DFT results

* GaAlO3 (R3m, rhombohedral), sheet, 1 layer: LDA+SOC (remark: doubtful) IP 8.68 eV
* MgZnSe2 (P63mc, hexagonal): GGA-PBE lattice parameter a 4.145 Å, unit-cell parameter c 13.59 Å
* Si2CGe (P3m1, trigonal), V_Ge⁰ center (site 1 of 3), 36-atom cell: GGA-PBE avg. 1NN radial relaxation around the defect (+ outward, − inward) -0.399 Å, largest displacement magnitude among host-lattice atoms 0.472 Å
* ScAsSe2Te (R3m, rhombohedral), sheet, 3 layers: PBE+D3(BJ) (remark: doubtful) E_vac − E_CBM 6.21 eV
* Ga3PAs2 (P3m1, trigonal), (11-20) slab, 7.9 Å film: PBE0@PBE IP 5.83 eV
* B1 rubidium fluoride, (001) slab, 17.2 Å film: SevenNet-l3i5 (machine-learned potential) surface formation energy 0.16 J m-2
* RuNiGeSi (Pmn21, orthorhombic), (010) slab, 16.5 Å film: r2SCAN meta-GGA work function 4.53 eV
* body-centered cubic elemental rubidium: optB88-vdW atomic volume 71.4 Å³ per atom [measured: volume 88.37 Å³/atom (77 K, diffraction)]
* Al5P3As2 (Cm, monoclinic), V_As⁰ center (site 2 of 2), 30-atom cell, from the pure elements: r2SCAN meta-GGA (remark: doubtful: it includes the strain energy of another functional's geometry) ΔE_f 4.41 eV
* SiSn (P63mc), (10-10) surface, 11.1 Å film, hydrogen-capped: HSE06@PBE calculated min. direct gap 1.405 eV
* GeSi2N4 (Cc), Sb substituting for Ge, 1 in 4: r2SCAN meta-GGA total magnetization of the cell 1 μ_B, highest spin moment of any atom 0.198 μ_B
* C40 tantalum disilicide (P6222, hexagonal), (0001) slab, 11.0 Å film: GGA-PBE surface formation energy 2.36 J m-2
* GaInAsSb (P3m1), (11-20) surface, 6.6 Å film: GGA-PBEsol E_vac − E_CBM 4.22 eV
* CsAgF3 (I4/mcm): r2SCAN meta-GGA D(E) averaged from about 0.4 eV below to about 0.4 eV above E_F 0.253 states/eV per atom
* SnGeSi6O16 (C2, monoclinic): GGA-PBEsol Ge–neighbour distance averaged over the 4 closest atoms 1.746 Å, Sn–neighbour distance averaged over the 4 closest atoms 1.936 Å
* TiIrSi2 (P21/m, monoclinic): r²SCAN+rVV10 D(E) averaged from about 0.2 eV below to about 0.2 eV above E_F 0.479 states/eV per atom